Computed values

compound & space group & system & experiment & method & result \\
\hline
NbW2Ir3 & P4/mmm & - & - & vdW-DF3-opt2 & density of states within about 0.2 eV of the Fermi level 0.628 states/eV per atom \\
V$_{3}$Ag$_{4}$ & P6/mmm & lattice parameters set to V$_{3}$Pd$_{4}$ values & - & DFT-LDA & density of states within about 0.2 eV of the Fermi level 0.791 states/eV per atom \\
Cd$_{3}$Ga$_{2}$ & P$\bar{3}$m1 & - & - & WC & density of states within about 0.2 eV of the Fermi level 0.328 states/eV per atom \\
HfNi$_{4}$ & I4/m & lattice parameters set to TaNi$_{4}$ values & - & rev-vdW-DF2 & density of states within about 0.2 eV of the Fermi level 1.025 states/eV per atom \\
tetragonal rutile vanadium dioxide & - & lattice parameters set to CrO$_{2}$ values & - & PBEsol+U & density of states within about 0.2 eV of the Fermi level 0.089 states/eV per atom; spin polarisation near the Fermi level 100 %; largest spin moment on one atom 1.010 μB \\
BaCuZn$_{2}$Ga & Imm2 & - & - & vdW-DF3-opt1 & density of states within about 0.2 eV of the Fermi level 0.512 states/eV per atom \\
hexagonal MnCoGe & P6$_{3}$/mmc & - & ordered moment 2.4 μB (hexagonal Ni2In-type, for Mn, NMR) & r2SCAN+SOC & density of states within about 0.2 eV of the Fermi level 0.396 states/eV per atom; largest spin moment on one atom 3.604 μB; largest orbital moment on one atom, in size 0.024 μB \\
triiron silicide & Fm$\bar{3}$m & - & ordered moment 2.2 μB (DO3, for Fe, Fe [B] site, 8 Fe neighbours) & HSE & density of states within about 0.2 eV of the Fermi level 0.665 states/eV per atom; spin polarisation near the Fermi level -66.03 %; largest spin moment on one atom 2.985 μB \\
Ta$_{3}$Au & Pm$\bar{3}$n & lattice parameters set to Hf$_{3}$Au values & - & GGA-PBEsol & density of states within about 0.2 eV of the Fermi level 1.541 states/eV per atom \\
NbFe$_{4}$ & I4/mmm & - & - & r²SCAN & density of states within about 0.2 eV of the Fermi level 0.706 states/eV per atom; spin polarisation near the Fermi level -31.45 %; largest spin moment on one atom 2.837 μB \\
Sc$_{3}$ZrO & Pm$\bar{3}$m & - & - & GGA-PBEsol & density of states within about 0.2 eV of the Fermi level 1.343 states/eV per atom; shear modulus (Hill average) 41.96 GPa; Young's modulus (Hill average) 110.0 GPa; elastic constant C11 125.7 GPa; elastic constant C12 81.97 GPa; elastic constant C44 64.77 GPa \\
HfZr$_{2}$VN$_{4}$ & Pmmm & lattice parameters set to HfZr$_{2}$TiN$_{4}$ values & - & GGA-PBEsol & density of states within about 0.2 eV of the Fermi level 0.445 states/eV per atom; spin polarisation near the Fermi level 18.59 % \\